When NbAs (tetragonal, I41md) is measured, the bulk modulus is 179.6 GPa (powder, 300 K, high-pressure XRD). Within DFT (PBEsol), NbAs (I41md) (on the lattice of NbP) is found to have a B$_{0}$ of 267 GPa. Within GFN1-xTB (tight binding), SnSi4 (C2/m) is found to have a B$_{0}$ of 80 GPa. Nb$_{3}$AsP$_{2}$ (Cm, monoclinic) was studied in PET-MAD-S 1.6 (machine-learned potential), where its B$_{0}$ equals 166 GPa. In experiments on CdSe (Fm-3m), the bulk modulus is 74 GPa (6-coordinate, high-pressure phase). Within DFT (PBEsol), CdSe (Fm-3m) is found to have a B$_{0}$ of 72 GPa. Within DFT (PBEsol), Mg$_{3}$ZnSe$_{4}$ (P$\bar{6}$m2, hexagonal) is found to have a B$_{0}$ of 54 GPa. Within MACE-MPA-0 (machine-learned potential), PdO$_{2}$ (I4$_{1}$/amd, tetragonal) is found to have a B$_{0}$ of 130 GPa. CaLa$_{2}$Se$_{4}$ (I$\bar{4}$2d, tetragonal) was studied in DFT (PBEsol), where its B$_{0}$ equals 64 GPa. In the lab, ZrGeO4 (I41/a) shows a bulk modulus of 238 GPa (high-pressure angle-dispersive powder X-ray diffraction). ZrGeO$_{4}$ (Cmmm, orthorhombic) was studied in DFT (PBEsol), where its B$_{0}$ equals 218 GPa. Y$_{2}$In$_{3}$N$_{5}$ (Immm, orthorhombic) was studied in PET-MAD-S 1.6 (machine-learned potential), where its B$_{0}$ equals 161 GPa. CoCu (P$\bar{6}$m2, hexagonal) was studied in MACE-MPA-0 (machine-learned potential), where its B$_{0}$ equals 162 GPa. Within DFT (PBEsol), Sc$_{5}$AlN$_{6}$ (P3m1, trigonal) (keeping the Ga$_{5}$AlN$_{6}$ lattice) is found to have a B$_{0}$ of 239 GPa. CsCl-type RhAl was studied in DFT (PBE), where its B$_{0}$ equals 196 GPa. ilmenite-type MnNiO$_{3}$ was studied in DFT (PBE), where its B$_{0}$ equals 191 GPa. Within DFT (PBE), CsCdClI$_{2}$ (Pmmm, orthorhombic) is found to have a B$_{0}$ of 18 GPa. Pb$_{5}$C$_{3}$ (Pmm2, orthorhombic) was studied in PET-MAD-S 1.6 (machine-learned potential), where its B$_{0}$ equals 57 GPa. Within r2SCAN meta-GGA, HfFe2 (Fd-3m) is found to have a B$_{0}$ of 154 GPa. SnPbTi$_{2}$O$_{6}$ (P4mm, tetragonal) was studied in MACE-MPA-0 (machine-learned potential), where its B$_{0}$ equals 68 GPa. SnGe (F-43m) was studied in r2SCAN meta-GGA, where its B$_{0}$ equals 56 GPa. YSc2N3 (P-3m1) was studied in SevenNet-l3i5 (machine-learned potential), where its B$_{0}$ equals 176 GPa. Within PET-MAD-S 1.6 (machine-learned potential), Ta$_{5}$NbV$_{2}$C$_{8}$ (P2/m, monoclinic) is found to have a B$_{0}$ of 248 GPa. Within MACE-MPA-0 (machine-learned potential), InGa3AlAs5 (C2) (C2 order with 50% unlike pairs) is found to have a B$_{0}$ of 61 GPa. Sr$_{2}$CdMoS$_{6}$ (I4/m, tetragonal) was studied in PET-OMat-S (machine-learned potential), where its B$_{0}$ equals 58 GPa. Within DFT (PBE), TaNbN$_{2}$ (Pmm2, orthorhombic) is found to have a B$_{0}$ of 326 GPa. In$_{4}$SbN$_{3}$ (P$\bar{4}$3m, cubic) was studied in r2SCAN+D3(BJ)-ATM, where its B$_{0}$ equals 99 GPa. Cd3SeTe2 (P3m1) (on the lattice of Hg3SeTe2) was studied in DFT (PBEsol), where its B$_{0}$ equals 41 GPa. Ge$_{3}$Si (P$\bar{4}$m2, tetragonal) was studied in PET-MAD-S 1.6 (machine-learned potential), where its B$_{0}$ equals 71 GPa. CdHgSeTe (P3m1, trigonal) was studied in MACE-MPA-0 (machine-learned potential), where its B$_{0}$ equals 37 GPa. FeCo2Pt4 (R-3m) was studied in PET-OMat-S (machine-learned potential), where its B$_{0}$ equals 198 GPa. CSi$_{5}$ (P3m1, trigonal) was studied in GFN1-xTB (tight binding), where its B$_{0}$ equals 92 GPa. Measurements on HgF2 (Fm-3m) find a bulk modulus of 94.4 GPa (powder, high-pressure X-ray diffraction). HgF$_{2}$ (Fm$\bar{3}$m, cubic) was studied in revPBE+D3, where its B$_{0}$ equals 119 GPa. Within SevenNet-0 (machine-learned potential), Ti$_{6}$C$_{5}$N (P$\bar{3}$m1, trigonal) is found to have a B$_{0}$ of 275 GPa. Ir7Ni (C2/m) was studied in GFN1-xTB (tight binding), where its B$_{0}$ equals 185 GPa.